DFT results

| Formula | Symmetry | Theory | Result | expt. |
|---|---|---|---|---|
| BaLuCuS₃ | Cmcm | r2SCAN shifted to the HSE06 gap | calculated excess of the optical onset over the energy gap 0.70 eV; photon energy hν at the 10 per micron onset of direct absorption 4.04 eV; direct contribution to the absorption coefficient at 589 nm 0.00 per μm; ideal solar cell efficiency for a 0.5 μm thick absorber with direct absorption only 5.7 % | - |
| Bi7Nb3O18 | P1 | r2SCAN+SOC | energy separation of the spin-split valence bands 5 meV; conduction band spin-splitting energy 18 meV; spin-splitting strength α in the conduction band 0.23 eV Å | - |
| SnSbO₂Br | Cmcm | r2SCAN meta-GGA | principal component of the electric field gradient at the tin site -4.90 ×10²¹ V/m²; electric field gradient asymmetry η at the tin nucleus 0.07; principal component of the electric field gradient at the antimony site -24.1 ×10²¹ V/m²; electric field gradient asymmetry η at the antimony nucleus 0.14; Sb quadrupolar coupling constant CQ (absolute value) 317 MHz; maximum antimony nuclear quadrupole resonance (NQR) frequency 94.7 MHz | - |
| ScNbSnC | P6̄m2 | r2SCAN meta-GGA | tin 5p occupation number per atom 2.8; normalized first moment of the occupied Sn 5p projected density of states about EF -3.36 eV; carbon 2p occupation number per atom 3.3; normalized first moment of the occupied C 2p projected density of states about EF -3.71 eV | - |
| TiNbZn₂ | P4/mmm | r2SCAN meta-GGA | titanium 3d occupation number per atom 3.0; normalized first moment of the occupied Ti 3d projected density of states about EF -1.45 eV; niobium 4d occupation number per atom 5.0; normalized first moment of the occupied Nb 4d projected density of states about EF -1.68 eV; zinc 3d occupation number per atom 9.9; normalized first moment of the occupied Zn 3d projected density of states about EF -7.20 eV | - |
| CrTa₄Te₄ | Pbam | r2SCAN+rVV10 | E_f -0.37 eV atom⁻¹ | - |
| Y₃Zr₃NbN₈ | R3̄m | r2SCAN meta-GGA | Y 4d contribution to N(EF) in states per eV per Y atom 0.24; Zr 4d contribution to N(EF) in states per eV per Zr atom 0.34; Nb 4d contribution to N(EF) in states per eV per Nb atom 0.23; N 2p contribution to N(EF) in states per eV per N atom 0.062 | - |
| CaAs | P-62m | HSE06+SOC | hole effective mass along the heaviest direction 0.54 m_0; effective hole mass for density of states calculations 0.45 m_0; NV (300 K) 7.7e+18 cm^-3 | - |
| Ta₆FeSn₂ | P6̄2m | r2SCAN meta-GGA | ⟨V_Bader⟩(Ta) 17.0 Å³; ⟨V_Bader⟩(Fe) 15.0 Å³; ⟨V_Bader⟩(Sn) 22.1 Å³ | - |
| As₄S₄ | C2/c | r2SCAN+rVV10 | rate of change of the band gap with pressure -205 meV/GPa; calculated band-gap deformation potential dE_g/d ln V 2.73 eV; calculated rate of change of the minimum vertical gap with the natural logarithm of volume 2.69 eV; inverse volume compressibility 13.3 GPa | bulk modulus = 10.9 GPa (single crystal, high-pressure single-crystal X-ray diffraction) |
| MnB₂ | Immm | r2SCAN+SOC | magnetic anisotropy energy density 0.26 MJ/m³; magnetic anisotropy ΔE 0.11 meV per magnetic atom; total spin magnetisation (μ₀M_spin) 0.19 T | MnB2 (AlB2 type, P6/mmm): saturation moment per atom = 0.0833 μB (bulk magnetic measurements) |
| Ba8Au2S | C2/m | r2SCAN meta-GGA | N(EF) including spin-orbit coupling 0.75 per eV per atom | - |